orthorhombic KMo₂OF₅ (I222, orthorhombic); HSE06; calculated Eg: 3.1 eV
w-BN (P6₃mc, hexagonal); vdW-DF-cx; E_form: -1.3 eV atom⁻¹; vs experimental value: formation enthalpy -263.2 kJ/mol (powder, 298.15 K, fluorine bomb calorimetry)
rhombohedral Mg₂Cd₃S₅ (R3m, rhombohedral); r²SCAN+rVV10; calculated Eg: 2.2 eV
monoclinic Pb₃HgBr₆ (P2₁/m, monoclinic); r²SCAN+rVV10; crystal density: 6.92 g cm⁻³; signed distance to the hull of all other phases (positive above): 40 meV per atom
hexagonal FeBe₃ (P6₃/mmc, hexagonal); GGA-PBE; bulk modulus K: 142 GPa
orthorhombic Cs₂Hg₃S₄ (Ibam, orthorhombic); GGA-PBE; volume: 31 Å³ per atom; vs experimental value: volume 29.19 Å³/atom (293 K, diffraction)
monoclinic Ba₄Mo₂O₇ (C2/m, monoclinic); r²SCAN+U; largest atomic magnetic moment: 1.30 μ_B; μ0M: 0.00 T; absolute value of the spin polarization at EF: 100 %; energy change from FM to the most stable non-FM ordering: -35 meV per magnetic atom
tetragonal MgVMnH₆ (P4/nmm, tetragonal), non-spin-polarized; r²SCAN; volume: 7 Å³ per atom
Sc5Pt2In4 (Pbam); r²SCAN; volume: 21 Å³ per atom
NH4P (P21/c); r²SCAN+D4; crystal density: 1.31 g cm⁻³; signed distance to the hull of all other phases (positive above): 85 meV per atom
tetragonal RbCdIn₂P₃ (P4₂/mmc, tetragonal); an optimally tuned hybrid (PBE-based); tuned short-range Fock exchange fraction α: 19.0 %; spatial spread of the Wannier orbital on which the hybrid functional is tuned: 3.89 Å²
tetragonal FePO₄ (I4̄, tetragonal); r²SCAN; magnetization M: 0.0 μ_B/atom